First-principles data

## zinc metagermanate ilmenite
optB86b-vdW results
volume per atom: 10.1 Å3/atom

## Zn2O(SO4) in No. 12
r2SCAN+rVV10 results
theoretical density: 4.15 g cm⁻³
formation energy with respect to competing phases: 25 meV/atom
crystal binding energy relative to isolated atoms: 4.16 eV per atom

## MgSiO3 (magnesium metasilicate) in No. 60, V_O
the study of a defect (r2SCAN, against HSE06's band edges) results
E_f(V_O) at E_F = E_VBM + E_g/2 in the O-poor limit: 1.16 eV

## BaBi2O5 in No. 63
HSE06 results
calculated bandgap: 0.00 eV

## SrMg2Bi2 (20-21) surface in No. 164
r2SCAN results
surface energy: 0.52 J m⁻²

## Na4(O2)3 in Cc, (01-12) surface
r2SCAN results
surface energy: 0.41 J m⁻²

## Zr31AgGa16 in No. 42
r2SCAN results
theoretical density: 6.91 g cm⁻³
formation energy with respect to competing phases: 26 meV/atom
crystal binding energy relative to isolated atoms: 5.18 eV per atom
Fermi-level density of states: 0.79 per eV per atom

## Heusler ScNi2Al, compare: mixture
RPBE results
V_0 (RPBE): 14.30 Å3/atom
ΔE_f (RPBE): -0.608 eV per atom

## Li2C2O2N8·4H2O in No. 2
r2SCAN results
ε_elec from r2SCAN: 2.63

## Sr15Cu8InIr8O48 in No. 1
r2SCAN+U results
shear elastic modulus: 53 GPa
modulus of elasticity in tension: 138 GPa

## AgBiO2 in P21/m
r2SCAN, of the electrons alone, at long wavelengths results
birefringence Δn: 0.236
refractive index n: 2.419

## CaPdF4 in No. 140
PBE0 results
calculated bandgap: 4.29 eV

## RuPt2 in No. 71
r2SCAN results
volume per atom: 14.8 Å3/atom

## La7Ga16ZrO36 in No. 1
r2SCAN results
theoretical density: 5.91 g cm⁻³
formation energy with respect to competing phases: 78 meV/atom
crystal binding energy relative to isolated atoms: 5.61 eV per atom

## La4Te2Cl3 in No. 164
r2SCAN+rVV10 results
volume per atom: 30.3 Å3/atom

## Sr16Y7ScTa8O48 in I4/m
r2SCAN results
formation energy from the elements: -3.46 eV per atom

## Sn3GeTe4 in No. 160
HSE06 with spin-orbit coupling results
calculated bandgap: 0.18 eV

## Tl5BiTe4 in C2/m
r2SCAN results
formation energy from the elements: -0.32 eV per atom

## MoIr2 in Pnma, (210) surface
r2SCAN results
surface energy: 3.18 J m⁻²

## Mn2Ga5 in No. 127
r2SCAN results
remark: the magnetic order is undecided
magnetic moment: 0.73 μ_B/atom
experiment: saturation moment per atom 0.3871 μB (magnetisation measurement)

## WSi15C16 in No. 217
r2SCANh results
volume per atom: 10.5 Å3/atom

## CuCd2GaSe4 in I-42m
HSE06 with spin-orbit coupling where it matters, averaged at 300 K, over all directions results
HSE06 mean hole effective mass m_h*: 0.94 m₀

## AgMoO2(AsO4) in No. 62, (001)-oriented surface
r2SCAN results
surface energy: 0.31 J m⁻²

## Hf2PdAl3 (11-22) surface in No. 194
r2SCAN results
work function: 4.13 eV

## UB12 (uranium dodecaboride) in No. 225, (111)-oriented surface
r2SCAN+rVV10 results
surface energy: 3.47 J m⁻²

## Sr16Ge15NbO48 in Fm-3m
HSE06 results
theoretical density: 6.22 g cm⁻³
formation energy with respect to competing phases: 117 meV/atom

## Na2Ti3O7 (sodium trititanate) in No. 11
the study of doping limits (r2SCAN, against HSE06's band edges) results
E_F − E_V at the p-type doping limit: 1.99 eV

## K(HF)(H2PO4) in No. 14
DD-r2SCANH results
offset of the lowest direct gap above the band gap computed with DD-r²SCANH: 0.00 eV

## PbSi26C27 in F-43m
r2SCANh results
volume per atom: 10.5 Å3/atom

## Ti2V4O9 (01-12) surface in No. 165
r2SCAN+U results
surface energy: 1.45 J m⁻²

## CaMg7Zn24O32 in No. 1
r2SCANh results
calculated bandgap: 2.75 eV

## CdZn2Te3 in No. 9
DD-RSH-CAM with spin-orbit coupling results
calculated bandgap difference (lowest direct − fundamental, DD-RSH-CAM): 0.00 eV